DFT results

Compound  Space group  System  Functional  Remark  Result  measured
SiSn  No. 164  -  revPBE  -  DOS within ~0.2 eV of E_F 0.277 states/eV per atom  -
cerium hexaboride  No. 221  -  DFT (PBEsol)  -  DOS within ~0.2 eV of E_F 0.811 states/eV per atom; spin polarization near the Fermi level 56.10 %; largest atomic spin magnetic moment 0.487 μB  ordered moment 0.7 μB (CaB6 type, for Ce, 1.3 K)
Sr2RuSnO6  No. 123  -  DFT (PBE)  not the ground state; doubtful  DOS within ~0.2 eV of E_F 0.300 states/eV per atom  -
WGeSi  No. 107  +2.25% biaxial strain in the (100) plane, other dimensions held  vdW-DF2  -  DOS within ~0.2 eV of E_F 0.224 states/eV per atom; average Fermi velocity 4.546 10⁵ m/s  -
NbWSe4  No. 187  -  vdW-DF  -  DOS within ~0.2 eV of E_F 0.514 states/eV per atom  -
CaLaAl8  Cmmm  -  AM05  -  DOS within ~0.2 eV of E_F 0.487 states/eV per atom  -
Cu3Au-type PdCu3  -  -  DFT (PBE)  -  DOS within ~0.2 eV of E_F 0.378 states/eV per atom; average Fermi velocity 6.233 10⁵ m/s; isotropic shear modulus μ (Hill approximation) 49.33 GPa; polycrystalline Young's modulus (Hill) 133.1 GPa; second-order elastic constant C11 185.8 GPa; second-order elastic constant C12 127.8 GPa  -
Au5Sn  R32  -  RPBE  -  DOS within ~0.2 eV of E_F 0.280 states/eV per atom  -
β-brass (CuZn)  -  -  r2SCAN meta-GGA  -  DOS within ~0.2 eV of E_F 0.234 states/eV per atom; average Fermi velocity 14.10 10⁵ m/s  -
gadolinium(III) nitride  No. 225  -  LDA (VWN)  -  DOS within ~0.2 eV of E_F 0.063 states/eV per atom; spin polarization near the Fermi level 62.62 %; largest atomic spin magnetic moment 6.952 μB  GdN (Fm-3m): ordered moment 7 μB (film, 79.4 nm, for Gd, SQUID saturation magnetisation)
FeNiSi4  No. 166  -  r2SCAN+rVV10  -  DOS within ~0.2 eV of E_F 0.386 states/eV per atom  -
L12 La3In  Pm-3m  +2% biaxial strain in the (110) plane  r2SCAN meta-GGA  -  DOS within ~0.2 eV of E_F 1.381 states/eV per atom; strain energy 5.641 meV/atom; average in-plane stress (tensile positive) 1.387 GPa  -
A15 V3Si  Pm-3n  +0.5% biaxial strain in the (001) plane  r2SCAN meta-GGA  doubtful: the average over energy may be far from the value at the Fermi level itself, and can even change the other way  DOS within ~0.2 eV of E_F 1.367 states/eV per atom  -
CdHf5  P-62m  -  DFT-LDA  -  DOS within ~0.2 eV of E_F 0.805 states/eV per atom  -
NiCoB2  No. 11  -  vdW-DF  -  DOS within ~0.2 eV of E_F 0.497 states/eV per atom  -
RuNiAg2  No. 160  on the lattice of RuNiCu2  DFT (PBE)  -  DOS within ~0.2 eV of E_F 0.819 states/eV per atom; average Fermi velocity 3.850 10⁵ m/s; ħω_p (directional average) 5.877 eV; ab-plane unscreened plasma frequency 6.365 eV; intraband plasma frequency ω_p (E ∥ c) 4.755 eV; mean ρ_0 × λ over crystal directions 7.582 10⁻¹⁶ Ω m²  -
Fe4Co3Pt  No. 123  -  AM05  -  DOS within ~0.2 eV of E_F 0.720 states/eV per atom; spin polarization near the Fermi level -54.67 %; largest atomic spin magnetic moment 2.773 μB  -
MnP-type platinum monogermanide  -  -0.5% biaxial strain in the (001) plane  DFT (PBEsol)  -  DOS within ~0.2 eV of E_F 0.250 states/eV per atom; strain energy 0.607 meV/atom; average in-plane stress (tensile positive) -1.177 GPa  -
CoNiZnSn  No. 99  -  SCAN  -  DOS within ~0.2 eV of E_F 0.454 states/eV per atom; spin polarization near the Fermi level -17.97 %; largest atomic spin magnetic moment 1.309 μB  -
NiAl2  No. 164  -2.4% uniaxial strain along [0001]  optB88-vdW  -  DOS within ~0.2 eV of E_F 0.400 states/eV per atom  -
ZrSnSe4  -  nanosheet  revPBE  -  DOS within ~0.2 eV of E_F 0.199 states/eV per atom  -
SnGe7  Amm2  +2% uniaxial strain along [100]  GFN1-xTB (tight binding)  -  DOS within ~0.2 eV of E_F 0.038 states/eV per atom; strain energy 2.396 meV/atom; stress along the uniaxial loading direction (positive for tension) 1.409 GPa  -
ZrTi3Si2Ge2  No. 47  at 12 GPa  DFT (PBE)  -  DOS within ~0.2 eV of E_F 0.545 states/eV per atom  -
Ba2Hf2N3F3  No. 99  -  r2SCAN meta-GGA  -  DOS within ~0.2 eV of E_F 0.106 states/eV per atom  -
Pb2CGe  No. 8  -  DFT (PBEsol)  -  DOS within ~0.2 eV of E_F 0.162 states/eV per atom  -
Sr2HfRuO6  I4/m  +1% biaxial strain in the (001) plane  DFT (PBE)  -  DOS within ~0.2 eV of E_F 0.270 states/eV per atom; spin polarization near the Fermi level -97.78 %; largest atomic spin magnetic moment 1.408 μB  -
CrMnP2  No. 164  -  DFT (PBEsol)  -  DOS within ~0.2 eV of E_F 0.619 states/eV per atom; average Fermi velocity 2.882 10⁵ m/s; spin polarization near the Fermi level -4.93 %; largest atomic spin magnetic moment 1.498 μB  -
TiMoN2  P-3m1  at 7.5 GPa  r2SCAN meta-GGA  -  DOS within ~0.2 eV of E_F 0.284 states/eV per atom  -
CoPtCuNi  No. 99  -  DFT (PBE)  -  DOS within ~0.2 eV of E_F 1.015 states/eV per atom; average Fermi velocity 2.979 10⁵ m/s; spin polarization near the Fermi level -56.65 %; largest atomic spin magnetic moment 1.755 μB; ħω_p (directional average) 5.590 eV; ab-plane unscreened plasma frequency 5.878 eV  -
Ru2Pt2GeSi3  Pm  -  WC  doubtful  DOS within ~0.2 eV of E_F 0.120 states/eV per atom  -
W2TaN3  P-6m2  -  WC  -  DOS within ~0.2 eV of E_F 0.450 states/eV per atom  -
VNiSi  No. 216  -  PW91  -  DOS within ~0.2 eV of E_F 1.275 states/eV per atom; average Fermi velocity 1.369 10⁵ m/s; spin polarization near the Fermi level 86.90 %; largest atomic spin magnetic moment 0.893 μB  -